DFT results

Na3In2CoO6 [C2/m], substitutional nitrogen on the oxygen site (6-fold site), 5.56% N by DFT-PBEsol → a-axis lattice constant 5.439 Å, b-axis length 9.429 Å, c-axis length 5.685 Å, ⟨d_NN⟩ at the dopant site 1.834 Å, volume change per atom 0.475 %
Ge2BiSbTe5 [Cm], (010)-oriented surface, 9.2 Å film by DFT-PBE → IP 4.6 eV
In2SbAs [I-42d] by DFT-PBE → calculated energy gap 0.0 eV [measured: InAs0.50Sb0.50 (alloy, zinc blende, F-43m): band gap 0.11 eV (film, 5 K, magneto-infrared transmission)]
TaW2, thin (001)-oriented layer, about 14 Å thick ({110} on the underlying cubic axes), with Mo for the outermost W by DFT-PBEsol → work function φ 4.6 eV
MgV2O6 [C2/m], neutral vacancy on the oxygen sublattice (2-fold site), 27-atom cell by DFT (LDA) → net spin magnetic moment per cell 2 μ_B, largest on-site spin moment 1.791 μ_B
LiScS2 [R-3m], (11-20)-oriented surface, 7.4 Å film by optB88-vdW (remark: doubtful: it includes the strain energy of another functional's geometry) → specific surface energy 1.0 J m⁻²
CaFe2PAs [I4mm] by DFT-r2SCAN → density of states within about 0.4 eV of the Fermi energy 0.489 states/eV per atom
Sc [Fm-3m], (111) surface, 5.4 Å film by DFT-PBE → work function φ 3.5 eV [measured: Sc (P63/mmc): work function 3.5 eV]